Computed values

formula & symmetry & system & theory & computed band gap [eV] & experiment \\
\hline
YNiAs (yttrium nickel arsenide) & P4/nmm & - & PBE & 0.00 & - \\
Ti$_{3}$VAl$_{2}$C$_{2}$ (titanium vanadium aluminum carbide) & P3m1 & - & r²SCAN & 0.00 & - \\
K$_{3}$HgCd$_{2}$Sb$_{3}$ (potassium mercury cadmium antimonide) & P$\bar{6}$2m & - & HSEsol & 0.28 & - \\
γ-BLiO$_{2}$ & - & - & HSE06 & 9.20 & BLiO2 (P21/c): optical gap 7.56 eV (vacuum-UV transmission cutoff) \\
BrNbSe & P$\bar{4}$m2 & - & r²SCAN+rVV10 & 0.00 & - \\
BaLa2O4 & R-3m & - & HSE06 & 4.41 & - \\
KVWBr6 & P312 & - & r²SCAN+rVV10 & 2.08 & - \\
Fe$_{2}$O$_{9}$Sr$_{3}$Te & P$\bar{3}$c1 & - & r²SCAN & 2.19 & - \\
CuBr (copper bromide) & P6$_{3}$/mmc & - & HSE06+D3 & 2.28 & CuBr (γ, cubic, F-43m): band gap 3.08 eV (direct, at low temperature) \\
TlInCl$_{2}$ (thallium indium chloride) & P$\bar{1}$ & - & DD-RSH-CAM with spin-orbit coupling & 1.98 & - \\
BaOTeZn & R3m & - & HSEsol & 2.85 & - \\
AcSbO & P4/nmm & no spin & r²SCAN & 0.00 & - \\